1. Sn2PtSe3S3 (P1): rVV10 hole mass (harmonic mean over directions) 0.262 m_e, shear modulus (Hill average) 19.37 GPa, Young's modulus (Hill average) 49.43 GPa, highest zone-centre vibration of the computed cell 290.3 cm⁻¹, energy of mixing from Sn2PtSe6 and Sn2PtS6 in the P-31m structure 2.942 meV/atom, Poisson's ratio (Hill average) 0.276
2. cubic Sr$_{2}$ZrPdO$_{6}$ (Fm$\bar{3}$m, #225): MACE-MPA-0+D3(BJ) (machine-learned potential) shear modulus (Hill average) 67.85 GPa, Young's modulus (Hill average) 176.2 GPa, elastic constant C11 283.4 GPa, elastic constant C12 76.99 GPa, elastic constant C44 50.93 GPa, highest zone-centre vibration of the computed cell 734.9 cm⁻¹
3. monoclinic CuAg$_{2}$C$_{3}$N$_{3}$Se$_{2}$S (Cm, #8): DFT (r2SCAN) mean electron effective mass 0.53 electron masses
4. KLi2F3 (Immm), +0.8% biaxial strain in the (010) plane: hybrid DFT (HSE06) computed band gap 9.31 eV
5. CoPtCu (P4/nmm): DFT (r2SCAN) (remark: without LO-TO splitting) highest zone-center phonon frequency 258 cm⁻¹
6. orthorhombic ordered HfSi$_{0.5}$Ge$_{0.5}$ (Amm2, #38): MN12-L density of states within about 0.2 eV of the Fermi level 0.265 states/eV per atom
7. tetragonal ZrGeO$_{4}$ (I4$_{1}$/amd, #141), (001) in-plane biaxial strain of +1%, no out-of-plane cell relaxation: DFT (LDA) computed smallest direct gap 4.232 eV
8. CrCl3 (R-3c): LDA+U+SOC computed band gap 1.51 eV [experiment: CrCl3 (monoclinic layered, C2/m): optical gap 3.1 eV (optical transmission)]
9. cubic Nb$_{2}$RuCu (Fm$\bar{3}$m, #225): BEEF-vdW density of states within about 0.2 eV of the Fermi level 1.345 states/eV per atom, mean Fermi velocity 2.415 10⁵ m/s, Drude plasma energy (mean over directions) 4.755 eV, resistivity times mean free path, ρλ (mean over directions) 7.111 10⁻¹⁶ Ω m²
10. trigonal ordered Hf$_{0.5}$Ti$_{0.5}$N (P$\bar{3}$m1, #164): AM05 density of states within about 0.2 eV of the Fermi level 0.319 states/eV per atom
11. L10 MnPd (P4/mmm, #123), uniaxial [001] strain of +1%: DFT (r2SCAN) density of states within about 0.4 eV of the Fermi level 0.327 states/eV per atom, highest zone-centre vibration of the computed cell 210.8 cm⁻¹, largest spin moment on one atom 4.245 μB, energy relative to the unstrained cell 0.390 meV/atom, uniaxial stress, positive in tension 0.776 GPa [experiment: unstrained MnPd (CuAuI type, P4/mmm): ordered moment 4.4 μB (for Mn, 298 K, neutron diffraction)]
12. WCo3Al2 (P4/mmm), -1.5% biaxial strain in the (001) plane: EAM (force field) (remark: doubtful: it relaxed to a cell whose proportions differ from the given one's by over 8%) lowest optical phonon at the zone centre (negative if imaginary) 82.28 cm⁻¹
13. monoclinic CrCoNi$_{3}$ (Cm, #8): PET-OMat-S (machine-learned potential) transverse speed of sound in a polycrystal 3.453 km/s, elastic Debye temperature 516.6 K
14. B2NP (Pmn21): PET-MAD-S 1.6+D3(BJ) (machine-learned potential) volume 8.6 Å³ per atom
15. tetragonal PdPtAgGa (I4/mmm, #139), ε$_{biax}$ = -2% in the (001) plane: MACE-MPA-0 (machine-learned potential) lowest optical phonon at the zone centre (negative if imaginary) 66.50 cm⁻¹
16. orthorhombic Mg$_{3}$La$_{2}$Ag (Pmm2, #25): DFT (PBEsol) density of states within about 0.4 eV of the Fermi level 0.833 states/eV per atom
17. hexagonal Ta$_{4}$GaSiN$_{2}$ (P$\bar{6}$m2, #187): PET-OMat-S (machine-learned potential) volume 13.7 Å³ per atom
18. orthorhombic Ag$_{3}$Sb (Pmmn, #59): HISS+SOC density of states within about 0.2 eV of the Fermi level 0.110 states/eV per atom
19. tetragonal Rb$_{2}$NbF$_{4}$ (I4/mmm, #139): DFT (LDA) density of states within about 0.2 eV of the Fermi level 0.665 states/eV per atom
20. hexagonal Pt$_{3}$Rh (P$\bar{6}$m2, #187), cell parameters taken from Pt$_{3}$Au: WC density of states within about 0.2 eV of the Fermi level 1.974 states/eV per atom, mean Fermi velocity 2.885 10⁵ m/s, largest spin moment on one atom 0.001 μB
21. orthorhombic Ti$_{2}$AgAl$_{3}$ (Cmmm, #65), (010) in-plane biaxial strain of +1.5%, no out-of-plane cell relaxation: EAM (force field) (remark: doubtful: it relaxed to a cell whose proportions differ from the given one's by over 8%; without LO-TO splitting) highest zone-center phonon frequency 257 cm⁻¹
22. rhombohedral Ti$_{2}$Os$_{3}$P$_{2}$ (R3m, #160): PET-OMat-S (machine-learned potential) bulk modulus 213 GPa
23. Nb2VAl3 (C2/m): SCAN+rVV10 volume 15.7 Å³ per atom
24. cubic KLiRbIrH$_{6}$ (F$\bar{4}$3m, #216): hybrid DFT (HSE06) volume 14.3 Å³ per atom
25. tetragonal CeFeGe$_{3}$ (I4mm, #107), uniaxial [001] strain of +1%: DFT (PBEsol) lowest optical phonon at the zone centre (negative if imaginary) 103.6 cm⁻¹
26. V3Mo5 (P4/mmm), at 16 GPa: optB88-vdW computed band gap 0.00 eV
27. trigonal KLiHgF$_{6}$ (P312, #149): PET-MAD-S 1.6 (machine-learned potential) volume 16.1 Å³ per atom
28. tetragonal Ti$_{2}$O (P4$_{2}$/mnm, #136), cell parameters taken from Zr$_{2}$O: optB88-vdW+U computed band gap 0.00 eV
29. Y2ZnFe3 (R-3m): DFT (PBEsol) volume 15.7 Å³ per atom
30. tetragonal Ca$_{4}$GeAs (P4/mmm, #123): hybrid DFT (HSE06) computed band gap 0.00 eV
31. VWCN (P3m1), +1.6% uniaxial strain along [11-20], other dimensions held: DFT (r2SCAN) (remark: doubtful) electron-phonon coupling constant λ 0.104, electrons' mean free path at 300 K 16.84 nm
32. monoclinic ordered Cd$_{0.75}$Hg$_{0.25}$Se$_{0.5}$S$_{0.25}$Te$_{0.25}$ (Cm, #8): SG4 volume 28.9 Å³ per atom